Computed values

Mn2 N1 Ni2 (space group Cmmm, orthorhombic) | DFT-PBEsol | magnetic moment: 1.16 μB per atom
Fe2 Mn1 Ni5 Pd4 (space group Pmm2, orthorhombic), (100) in-plane biaxial strain of +2.4% | DFT (LDA) | magnetic moment: 1.17 μB per atom
LaCrGe3 (space group P63/mmc) | vdW-DF-cx | magnetic moment: 0.27 μB per atom; vs experimental value: saturation moment per atom 0.25 μB (hexagonal)
Fe4CdB4Pb (space group Cmmm) | DFT-PBE | magnetic moment: 0.45 μB per atom
Fe5 Li6 O12 Sb1 (space group C2, monoclinic) | PBE+U | magnetic moment: 0.21 μB per atom
Al3 Ni1 O8 Sr2 (space group P2_1, monoclinic) | PBE+U | magnetic moment: 0.21 μB per atom
O8 Ti1 V3 (space group Pmm2, orthorhombic) | DFT-HSE06 | magnetic moment: 0.25 μB per atom
Ti2CrMoAl12 (space group P4/mmm) | DFT-r2SCAN | magnetic moment: 0.13 μB per atom
Br6 Sc1 V1 (space group P-31m, trigonal) | rVV10 | magnetic moment: 0.25 μB per atom
Br2 Ni1 (space group P-3m1, trigonal), pressure: 3 GPa | DFT-r2SCAN | magnetic moment: 0.67 μB per atom
Ca2 Mo1 Ni1 O6 (space group Fm-3m, cubic) | DFT-PBEsol | magnetic moment: 0.20 μB per atom
Co1 Mn1 Ni6 (space group P4/mmm, tetragonal) | DFT-PBEsol | magnetic moment: 1.11 μB per atom
Ni1 Pd1 (space group R-3m, rhombohedral) | DFT-PBE | magnetic moment: 0.54 μB per atom
Al1 Fe1 O6 Sb2 (space group Pmm2, orthorhombic) | LAK (remark: not the ground state) | magnetic moment: 0.50 μB per atom
Co1 Cs2 F6 Na1 (space group Fm-3m, cubic), -1% uniaxial deformation along [111] | DFT-PBEsol | magnetic moment: 0.40 μB per atom
Co3 Fe2 Pt3 (space group R-3m, rhombohedral) | RPBE | magnetic moment: 1.53 μB per atom